Calculated properties

crystal	symmetry	system	theory	remark	result	experiment
Cu₄Y₂As₅	I4/mmm	ε = +1.6% along [110], all other strain components zero	PET-MAD-S 1.6 (machine-learned potential)	-	strain energy per atom 2.038 meV atom⁻¹; uniaxial stress (tension positive) 2.241 GPa	-
chalcopyrite AgGaS2	I-42d	-	HSE06	-	a-axis length 5.761 angstrom; ρ_calc 4.623 g cm⁻³; mean nearest-neighbor separation 2.359 angstrom	a = 5.755 Å, density = 4.72 g/cm³ (chalcopyrite, X-ray)
CdMnPbF₆	P312	-	PET-OMat-S (machine-learned potential)	-	bulk modulus 59 GPa	-
rock-salt indium phosphide	Fm-3m	+0.8% strain applied along the [110] axis	GFN1-xTB (tight binding)	-	V/N 20 Å^3/atom	unstrained InP (F-43m): volume = 25.03 Å³/atom (diffraction)
MoTi₇	P4/mmm	-	r2SCAN	-	density of states N(E) averaged over approximately EF ± 0.2 eV 1.861 states/eV per atom	-
SnAlPd₂	P2₁/c	ε = -2.4% along [001], all other strain components zero	r2SCAN	-	uniaxial stress (tension positive) -4.941 GPa	-
ordered Ta₀.₂₅Nb₀.₇₅N	C2/c	-	SCAN	doubtful: it includes the strain energy of another functional's geometry	relative energy E_rel (reference: Pmm2 ordering) -2.112 meV atom⁻¹	-
Zn₅BeS₄Te₂	R3	-	GW (G0W0 from r2SCAN)	-	calculated band gap 2.5 eV	-
Ag₂Mn₃Ir	Pm	biaxial ε∥ = -2%, (001) plane	r2SCAN	-	density of states N(E) averaged over approximately EF ± 0.2 eV 0.521 states/eV per atom; spin polarisation of the electronic states near the Fermi level -24.39 %; maximum site-projected spin moment 4.218 μ_B; strain energy per atom 5.221 meV atom⁻¹; average of the two in-plane principal stresses (tension taken as positive) -2.314 GPa	-
Au₂CaSiS₄	I222	lattice fixed to that of SrAu₂SiS₄	HSE06	-	calculated minimum direct band gap 2.701 eV	-
InScTeS₅	P1	lattice fixed to that of InGaTeS₅	r2SCAN	-	conduction-band effective mass 0.92 m0	-
CdCrF6	R-3	on the lattice of CdMoF6	LDA	-	maximum site-projected spin moment 1.794 μ_B	-
ordered Ba₀.₅Sr₀.₅Si₂	P6/mmm	-	PET-OMat-S (machine-learned potential)	without LO-TO splitting	highest optical phonon frequency at Γ 391 cm^-1	-
Ni₂Co₃IrRu₂	Pmmm	biaxial ε∥ = +0.75%, (001) plane	PBEsol	-	V/N 12 Å^3/atom	-
Ga₄AuPt₃Sr₂	P-4m2	biaxial ε∥ = +1%, (001) plane	PBEsol	-	V/N 20 Å^3/atom	-
Rh₈HfCd₃	P3m1	-	MACE-MPA-0 (machine-learned potential)	-	elastic stiffness coefficient c44 20.63 GPa; polycrystalline Poisson's ratio ν (Hill average) 0.390; polycrystalline longitudinal elastic wave velocity vl 4.215 km/s; polycrystalline transverse sound velocity 1.792 km/s; elastic Debye temperature θD 237.7 K	-
Fr₂AsOF₅	I4mm	ε = -2.4% along [110], all other strain components zero	r2SCAN	doubtful	reciprocal of the direction-averaged inverse hole effective mass 2.607 m0	-
C₁₂H₄P₂Se₂	P-1	under 4 GPa pressure	GLLB-SC	-	calculated minimum direct band gap 0.785 eV	-
2H delafossite copper aluminum oxide	-	-	HSEsol	-	calculated minimum direct band gap 3.910 eV	-
Au₃PdSr₄	Pmm2	+0.75% strain applied along the [001] axis	PBEsol	-	calculated band gap 0.0 eV	-
In4AlN5	Cm	-1.5% biaxial strain in the (001) plane	r2SCAN	-	calculated minimum direct band gap 0.466 eV	-
GaAl₄N₄As	I-4m2	+3% strain applied along the [001] axis	MVS	doubtful	optical reflectivity at a wavelength of 589 nm 5.085 %; 589 nm refractive index 1.541	-
SnTi₂BaO₆	P4/mmm	-	r2SCAN+rVV10	-	calculated band gap 1.7 eV	-
Sn₂InAu₈	C2/m	biaxial ε∥ = -1.5%, (001) plane	LDA	-	calculated band gap 0.0 eV	-